Computed values

Task: estimate the r²SCAN and r²SCAN+rVV10 result for MgSrBaAs2 [No. 36].
Answer: na 2.833, index of refraction for b-polarized light 2.755 and refractive index nc (E ∥ c) 2.820

Q: What does DFT (r2SCAN) give for trilithium niobate [No. 31]?
A: The lithium phonon band centre is 413 1/cm, the niobium phonon band centre is 268 1/cm and the oxygen phonon band centre is 435 1/cm.

Q: What does r²SCAN+SOC give for n-type conduction in BiCa3As [No. 59] (remark: The undoped crystal's own electrons and holes change the coefficient by 10 μV/K or more up to 10¹⁹ per cm³ at 900 K, and the second set's often at heavier doping and lower temperature too. Those values hang on the gap, and on giving electrons and holes the same relaxation time. r2SCAN usually makes a gap too narrow. HSE06 gives these bands a gap of 0.90 eV)?
A: The 600 K Seebeck coefficient when doped to 1e+18 carriers per cubic centimeter is -651 uV/K, the 600 K Seebeck coefficient when doped to 1e+19 carriers per cubic centimeter is -460 uV/K, the 600 K Seebeck coefficient when doped to 1e+20 carriers per cubic centimeter is -272 uV/K and the 600 K Seebeck coefficient when doped to 1e+21 carriers per cubic centimeter is -105 uV/K.

In experiments on FeLiSi2O6 (C2/c), the volume is 10.42 Å³/atom (298 K, diffraction).
Task: estimate the r²SCAN+U result for Li-aegirine (FeLiSi2O6) [No. 15].
Answer: volume 10 Å³ per atom

Q: What does DFT (r2SCAN) give for NbSmNaKO5 [No. 129] (for T = 300 K)?
A: The median mean free path of heat-carrying phonons is 37 nm, the thermal-conductivity-weighted median phonon group velocity is 2.5 km/s and the median relaxation time τ of the heat carriers is 10 ps.

Q: What does DFT (r2SCAN) give for Na3InP2O8 [No. 12]?
A: The large-polaron binding energy for holes is 357 meV and the binding energy Eb of the Frohlich electron polaron is 173 meV.

Q: What does DFT (r2SCAN) give for La2Sr2O5 [No. 64]?
A: The rms displacement of O along the a axis at 298 K is 0.093 Å, the O rms displacement from equilibrium along b, ⟨u_b²⟩^(1/2), at 298 K is 0.106 Å and the rms displacement of O along c at 298 K is 0.101 Å.

Task: estimate the DFT (r2SCAN) result for NaCaSiO4H [No. 4].
Answer: elastic constant C11 129 GPa, elastic constant C12 67.9 GPa, elastic constant C13 59.8 GPa, elastic constant C22 154 GPa, elastic constant C23 54.6 GPa and elastic constant C33 149 GPa